DFT results

Crystal; Symmetry; System; Functional; Result; expt.
Sr2(HSO4)2(SO4); C2/c, no. 15; -; r2SCAN+rVV10; calculated least direct gap 6.37 eV; -
LiFeSe2; I-42d, no. 122; -; HSE06; "largest atomic moment 3.76 μB; magnetisation 0.00 T; lead of parallel spins over the best other order -315 meV per magnetic atom"; -
SrAuBi; P63/mmc, no. 194; -; r²SCAN; "density 9.10 g/cm³; cohesive energy 3.35 eV/atom; states at Fermi level 0.037 per eV per atom"; -
manganese(III) oxyhydroxide; Pnma, no. 62; -; r2SCAN+rVV10; "density 4.23 g/cm³; energy above competing phases 7 meV/atom; cohesive energy 4.62 eV/atom"; density 4140 kg/m³ (groutite, α)
KU4O9(OH)3; R3, no. 146; -; r2SCAN+U; volume 14.5 Å³ per atom; -
scheelite-type KTcO4; I41/a; -; r2SCAN+rVV10; volume 16.2 Å³ per atom; volume 16.99 Å³/atom (diffraction)
BiCuF6; R-3, no. 148; double counting: following, kelvin: 600; PBEsol+DMFT at 600 K; magnetic ions' share of the states at the poorer edge of the gap by DMFT, taken as 0 if there is no gap or a wide band sets it 18 %; -
Na5Zr2S3; P-6m2, no. 187; -; r²SCAN; net magnetic moment 0.05 μB per atom; -
Mn2NiIr; P4/mmm, no. 123; -; r²SCAN; net magnetic moment 0.00 μB per atom; -
GdNiBi; F-43m; -; r²SCAN; "shear modulus 52 GPa; Young's modulus 129 GPa"; -
NaCu2VSe4; Cc; -; HSE06; calculated least direct gap 1.71 eV; -
LiAs5O12; P21/m; -; r2SCANh; calculated band gap 4.52 eV; -
Ag4Zr2Si3O12; R-3c, no. 167; -; r²SCAN; volume 13.3 Å³ per atom; -
ZnScF5; I41md; -; PBE; net magnetic moment 0.00 μB per atom; -
Li2Ta2CN2; R-3m, no. 166; -; r²SCAN; formation energy -0.96 eV per atom; -
KNi2Co2Se4; I-4m2, no. 119; -; r2SCAN+rVV10; "density 5.60 g/cm³; cohesive energy 3.95 eV/atom; states at Fermi level 0.376 per eV per atom"; -